We ran r²SCAN+rVV10 on Pt3Ga7 (Im-3m) and found that its heat of formation is -0.6 eV per atom.

We ran RPBE on Zn<sub>2</sub>Ni<sub>3</sub>Sr(10-10) (P6/mmm) and found that its N adsorption energy (RPBE) is -0.29 eV.

We ran r²SCAN+rVV10 on TlRuLa<sub>2</sub>(001) (P4/mmm) and found that its surface energy γ is 1.1 J/m2.

When the (100) surface of defect chalcopyrite CdGa2Se4 (I-4) is calculated with HSE06, with the vacuum from r²SCAN+rVV10, the ionisation energy (IE) of the most stable crystal face calculated with HSE06 is 7.07 eV and the electron affinity χ calculated with HSE06 is 4.63 eV.

When Be<sub>5</sub>Hf<sub>2</sub>YLa(0001) (P-3m1) is calculated with DFT (r2SCAN), the surface energy γ is 0.8 J/m2.

We ran DFT (r2SCAN) on Mg<sub>4</sub>SmCa<sub>2</sub>Ge<sub>4</sub> (Immm) (remark: 4f moments left out) and found that its net spin moment is 0.0 Bohr magnetons per atom.

When CdCuI<sub>3</sub>(0001) (P-31m) is calculated with r²SCAN+rVV10, the IP is 5.7 eV.

We ran hybrid DFT (HSE06) on MgBa<sub>2</sub>H<sub>6</sub> (P-3m1) and found that its theoretical electronic band gap is 3.9 eV.

When Th<sub>2</sub>Na<sub>3</sub>KP<sub>4</sub> (P-3m1) is calculated with DFT (r2SCAN), the volume is 27 Å³ per atom.

When InAs with 47% GaAs, doped with 10^18.5 cm⁻³ Mg, grown at 850 °C with anion share 0.6 and 10^−1 bar of hydrogen, annealed at 400 °C is calculated with VASP (PBEsol with hybrid band edges), the log10 of the free hole concentration p in cm⁻³ is 18.49, the decimal logarithm of the compensation charge density in cm⁻³ is 16.53, the log₁₀ of the solubility C<sub>sol</sub> in cm⁻³ is 19.34 and the thermodynamic supersaturation is -0.273 eV.

In experiments on BeSiN2 (Pna21), the volume is 8.36 Å³/atom (diffraction). When orthorhombic BeSiN2 (Pna21) is calculated with r²SCAN+rVV10, the volume is 8 Å³ per atom.

When aluminum-doped 4H-SiC with a doping concentration of 10^17.9 cm⁻³, grown at 2200 °C and anion share 0.8 is calculated with our DFT code (r²SCAN), the log10 of the free hole concentration p in cm⁻³ is 17.38, the decimal logarithm of the compensation charge density in cm⁻³ is 13.98, the log₁₀ of the solubility C<sub>sol</sub> in cm⁻³ is 20.62 and the thermodynamic supersaturation is -2.01 eV.

When InPd<sub>7</sub>Po<sub>2</sub> (P4mm) is calculated with DFT (r2SCAN), the volume is 18 Å³ per atom.

When CsAlPo2 (I4/mcm) is calculated with r²SCAN+rVV10, the net spin moment is 0.0 Bohr magnetons per atom.

When −0.55%-strained Si with [B] = 3 × 10¹⁴ cm⁻³ is calculated with effective-mass theory with HSE06 parameters and dopant level (remark: the next with an even envelope), the energy separation to the next level is 15.8 meV.

We ran r²SCAN+rVV10 on Tl2CuScCl6 (R3) and found that its D<sub>calc</sub> is 4.81 g/cm3 and its atomization energy per atom is 3.72 eV per atom.

We ran HSE (33% exact exchange) defect energies in mass action on GaAs grown at 1000 °C (anion share 0.82) with Cd at a doping level of 10^20.7 cm⁻³ and found that its log10 of the free hole concentration p in cm⁻³ is 20.46 and its thermodynamic supersaturation is 0.449 eV.

We ran r²SCAN+U on CuCr2O7 (C2/c) and found that its heat of formation is -1.4 eV per atom.

We ran DFT (r2SCAN) on AlBO3 (C2/c) and found that its D<sub>calc</sub> is 3.81 g/cm3, its energy relative to the most stable decomposition products is 50 meV per atom and its atomization energy per atom is 6.57 eV per atom.

Measurements on FeNaO2 (phase not stated) find a density of 4.05 g/cm³. When O3-FeNaO<sub>2</sub> is calculated with r²SCAN+U, the D<sub>calc</sub> is 4.33 g/cm3.

We ran hybrid DFT (HSE06) on TiLi<sub>5</sub>N<sub>3</sub> (C2/m) and found that its theoretical electronic band gap is 2.7 eV.

In experiments on Sc3InN (Pm-3m), the volume is 17.60 Å³/atom (diffraction). When antiperovskite Sc3InN (Pm-3m) is calculated with DFT (r2SCAN), the volume is 18 Å³ per atom.

When W<sub>3</sub>Se<sub>2</sub>Br<sub>2</sub> (P-1) is calculated with r²SCAN+rVV10, the net spin moment is 0.0 Bohr magnetons per atom.

When Ca<sub>3</sub>SrO<sub>4</sub> (Pm-3m) is calculated with DFT (r2SCAN), the D<sub>calc</sub> is 3.83 g/cm3, the energy relative to the most stable decomposition products is 45 meV per atom and the atomization energy per atom is 5.54 eV per atom.

When TaCu<sub>3</sub>TeSe<sub>2</sub>S (Cm) is calculated with r²SCAN+rVV10, the volume is 23 Å³ per atom.

When Al<sub>2</sub>Cs<sub>4</sub>O<sub>5</sub> (P-3m1) is calculated with DFT (r2SCAN), the volume is 21 Å³ per atom.

In experiments on YF3 (Pnma), the formation enthalpy is -1718.8 kJ/mol (298 K). When YF<sub>3</sub> (P6<sub>3</sub>/m) is calculated with DFT (r2SCAN), the heat of formation is -4.5 eV per atom.

When CsOH (II) is measured, the formation enthalpy is -407 kJ/mol, or -1.41 eV/atom. We ran DFT (r2SCAN) on CsOH (Pnma) and found that its heat of formation is -1.4 eV per atom.

When LaOBr (P4/nmm) is measured, the density is 6.11 g/cm³ (PbFCl type, X-ray density from lattice constants, X-ray diffraction). We ran r²SCAN+rVV10 on LaOBr (P4/nmm) and found that its D<sub>calc</sub> is 6.13 g/cm3, its energy relative to the most stable decomposition products is -184 meV per atom and its atomization energy per atom is 6.19 eV per atom.

When SnSe with dopant densities of 10^19.6 cm⁻³ for Li and 10^20.3 cm⁻³ for Ge after growth at 450 °C with anion share 1 is calculated with VASP (PBEsol), the log10 of the free hole concentration p in cm⁻³ is 20.04, the decimal logarithm of the compensation charge density in cm⁻³ is 13.71, the log₁₀ of the solubility C<sub>sol</sub> in cm⁻³ is 20.36 and the thermodynamic supersaturation is -0.190 eV.

When AgIrLaGe<sub>2</sub> (P4/nmm) is calculated with DFT (r2SCAN), the D<sub>calc</sub> is 9.69 g/cm3, the energy relative to the most stable decomposition products is 9 meV per atom, the atomization energy per atom is 5.04 eV per atom and the N(E<sub>F</sub>) is 0.47 per eV per atom.

When L12 Al<sub>3</sub>Sc(221) (Pm-3m) is calculated with r²SCAN+rVV10, the surface energy γ is 1.7 J/m2.